Computed values

AlB4Mg2 (Immm) / DFT (r2SCAN) / magnetic moment: 0.00 μB/atom
Br2F4Sn2Sr (I4/mmm) / r2SCAN+rVV10 / calculated band gap: 2.34 eV
HgLiS3Sb (Cc) / r2SCAN+rVV10 / density: 5.20 g/cm³ / energy above competing phases: 29 meV/atom / cohesive energy: 2.97 eV/atom
κ-Na2O5Si2 / DFT (r2SCAN) / bulk modulus: 42 GPa
NaLi3Zn2Cl8 (P1) / r2SCAN+rVV10 / hydrostatic piezoelectric coefficient: 1.4 pC/N / largest piezoelectric shear coefficient: 54.7 pC/N / largest coupling of a shear thickness vibration: 23.8 %
Cl4GeZn (P2_1/c) / hybrid DFT (HSE06) / calculated band gap: 4.72 eV
Mg2Pt5Zn3 (Cmmm) / DFT (r2SCAN) / resistivity at 300 K of a square wire 8 nm wide in r2SCAN: 11.2 μΩ cm
KMoO6V (Cm) / DFT (r2SCAN) / density: 3.57 g/cm³ / energy above competing phases: 13 meV/atom / cohesive energy: 5.47 eV/atom
PRa2 (Pnma) / DFT (r2SCAN) / density: 5.07 g/cm³ / energy above competing phases: 30 meV/atom / cohesive energy: 2.97 eV/atom / states at Fermi level: 0.55 per eV per atom
I2Pb2Te (P3m1) / hybrid DFT (HSE06) / calculated least direct gap: 1.94 eV
Cu10NiTe8Zn (P-4) / DFT (r2SCAN) / magnetic moment: 0.00 μB/atom
Cl6CuTa (R-3) / DFT (r2SCAN) / density: 4.18 g/cm³ / energy above competing phases: 37 meV/atom / cohesive energy: 3.77 eV/atom
MgPdTb2 (P4/mmm) / DFT (r2SCAN) / density: 7.63 g/cm³ / states at Fermi level: 0.55 per eV per atom
AgCuS (Cmcm) / hybrid DFT (HSE06) / formation energy: -0.23 eV/atom
OsIr3Al4 (Im-3m) / DFT (r2SCAN) / phonon-limited resistivity at 300 K along the best direction in r2SCAN: 1.82 μΩ cm / ratio of the highest to the lowest resistivity by direction in r2SCAN: 1 / phonon-limited resistivity at 77 K by Ziman's formula in r2SCAN: 0.24 μΩ cm / rise of the phonon-limited resistivity with temperature at 300 K in r2SCAN: 0.395 % per K / Drude lifetime of the electrons at 300 K in r2SCAN: 75.7 fs / plasma energy in r2SCAN: 5.95 eV
ILuO (P4/nmm) / rev-vdW-DF2 / density: 7.73 g/cm³ / energy above competing phases: -80 meV/atom
BiMg2O6V (Cmcm) / a symmetry test for piezoelectricity / largest harvesting figure e31,f²/ε: 0.0 GPa / hydrostatic piezoelectric coefficient: 0.0 pC/N / largest piezoelectric shear coefficient: 0.0 pC/N / largest coupling of a shear thickness vibration: 0.0 %
BrO3Rb (R3m) / DFT (r2SCAN) / density: 3.94 g/cm³ / energy above competing phases: 134 meV/atom / cohesive energy: 2.80 eV/atom
AgCd3LuSe5 (P3m1) / r2SCAN+rVV10 / magnetic moment: 0.00 μB/atom
YThSb2Te2 (P4mm) / r2SCAN+rVV10 / magnetic moment: 0.00 μB/atom
O2Zr (Pnma) / DFT (r2SCAN) / electronic permittivity: 4.75 / lowest optical vibration at Γ: 61 cm⁻¹ / highest vibration at Γ, with the longitudinal shift: 736 cm⁻¹ / mean frequency of the polar vibrations: 284 cm⁻¹ [experimental value: O2Zr (phase not stated): electronic permittivity 4.84]
Na2NbS4Ta (P-6m2) / DFT (r2SCAN) / highest zone-centre line's slope with pressure: 4.36 cm⁻¹ per GPa / highest zone-centre line's Grüneisen parameter: 0.90 / highest Raman-active line's slope with pressure: 4.85 cm⁻¹ per GPa / least Grüneisen parameter of a zone-centre line above 50 cm⁻¹: 0.80 / bulk modulus under hydrostatic pressure: 85 GPa / highest vibration at Γ, without the longitudinal shift: 413 cm⁻¹
Tl2BiInS4 (P2/m) / DFT (r2SCAN) / volume: 25.9 Å³/atom
AlCaO5Ta (C2/c) / hybrid DFT (HSE06) / volume: 12.7 Å³/atom [experimental value: AlCaO5Ta (P21/c): volume 12.47 Å³/atom (170 K, diffraction)]